DFT results

Q: What does r2SCAN+rVV10 give for hexagonal LiO2Ta (P63/mmc)?
A: The G is 124 GPa and the E-modulus is 303 GPa.

Task: estimate the vdW-DF-cx result for tellurobismuthite (Bi2Te3).
Answer: E_exf 23.9 meV/Å², isolated-layer ionization energy IE (work function if metallic) 5.465 eV, net magnetic moment per unit area of a freestanding monolayer 0 μB per nm², calculated minimum vertical gap of the isolated monolayer minus its band gap 0.22 eV and calculated ΔE_g (free-standing 1L − bulk) 0.79 eV

Task: estimate the r2SCAN+rVV10 result for triclinic O10SnTi4 (P-1).
Answer: ΔH_f -3.07 eV/atom

Task: estimate the r2SCAN+rVV10 result for a (0001)-oriented surface of trigonal Bi2O6Sr (P-31m) (remark: perhaps lowered by a distortion).
Answer: surface energy per unit area 1.61 J/m2

Q: What does r2SCAN give for a neutral C vacancy in rhombohedral C5Ta2Zr3 (R-3m)?
A: The vacancy formation energy of the most electronegative element is 0.91 eV and the change in total cell magnetization due to one vacancy is 0.00 μ_B.

Task: estimate the r2SCAN result for K2RuO4 (Pnma).
Answer: max. atomic moment 0.79 μ_B, μ_0M_s 0.00 T and energy gain of the FM state over the most stable alternative spin configuration -5 meV per magnetic atom

Task: estimate the a Pourbaix diagram (r2SCAN+U, with tabulated energies of ions and oxides) result for monoclinic Ca3O32P8SnV4 (Cm) (pH: 7).
Answer: energy above the Pourbaix hull at pH = 7 and E = 1.23 V 0.23 eV/atom, fraction of non-O, non-H atoms dissolved or released as gas at pH 7 and 1.23 V 94 % and volume of oxygen-bearing solid decomposition products relative to the original volume at 1.23 V and pH 7 0.1

Q: What does HSE06 give for tetragonal CuGa5Te8 (P-42m)?
A: The ΔH_f is -0.42 eV/atom.

Task: estimate the HSE06 result for monoclinic Mo2O9Zn3 (P21/m) (remark: without LO-TO splitting).
Answer: highest phonon wavenumber at q = 0 (without LO–TO splitting) 1010 cm-1

Q: What does r2SCAN+rVV10 give for triclinic Ag16PdS8Se16Sn7 (P1)?
A: The magnetization M is 0.00 μ_B/atom.

As measured, GaInP2 (R3m) has a band gap of 1.8 eV (CuPt-ordered, 298 K, approximate, spontaneously ordered sample) and a band gap of 1.85 eV (CuPt-ordered, 298 K, ordered alloy, smallest gap observed).
Task: estimate the HSE06 result for CuPt-ordered GaInP2 (R3m).
Answer: calculated smallest direct band-gap energy E_g,dir 1.48 eV, calculated band gap including spin-orbit coupling 1.45 eV, density 4.45 g/cc and energy relative to competing phases 40 meV per atom

Q: What does r2SCAN give for rhombohedral Co4GaTi3 (R-3m)?
A: The calculated bandgap energy is 0.00 eV.

Q: What does r2SCAN give for rhombohedral Rh9Si5Y4 (R-3m)?
A: The volume per atom is 16.3 Å3/atom.

Task: estimate the r2SCAN result for trigonal Mg2O3Sr (P-3m1).
Answer: volume per atom 11.7 Å3/atom

Task: estimate the r2SCAN+rVV10 result for hexagonal AlPdTi (P63/mmc).
Answer: magnetization M 0.00 μ_B/atom

Q: What does RPBE give for a (101)-oriented surface of orthorhombic Pd4SiZn (Pnma)?
A: The work function φ is 4.33 eV.

Q: What does r2SCANh give for Sr3SbBO3 (P63/mmc)?
A: The calculated smallest direct band-gap energy E_g,dir is 3.15 eV, the calculated band gap including spin-orbit coupling is 2.90 eV, the density is 4.37 g/cc and the energy relative to competing phases is -59 meV per atom.

Q: What does r2SCAN give for tetragonal Cu4S4Zr (I-42m)?
A: The ΔH_f is -0.70 eV/atom.

Task: estimate the PBEsol result for rhombohedral Co3Mg2Si (R-3m).
Answer: ΔH_f -0.27 eV/atom

Q: What does r2SCANh give for triclinic C15GeO48Ti8 (P1)?
A: The calculated band gap including spin-orbit coupling is 3.39 eV, the density is 2.74 g/cc and the energy relative to competing phases is 55 meV per atom.

Q: What does r2SCAN+rVV10 give for BiSb3Te6 (R3m)?
A: The magnetization M is 0.00 μ_B/atom.

Task: estimate the r2SCAN+rVV10 result for tetragonal Se2SrZn (I-42d) (remark: no self-trapped carrier was found).
Answer: self-trapping energy E_ST of a hole 0.00 eV

Task: estimate the r2SCAN+rVV10 result for MoGa15Si8Te8 (C2).
Answer: ΔH_f -0.09 eV/atom

Q: What does r2SCAN give for cubic Ti3W13 (Pm-3m)?
A: The G is 110 GPa and the E-modulus is 291 GPa.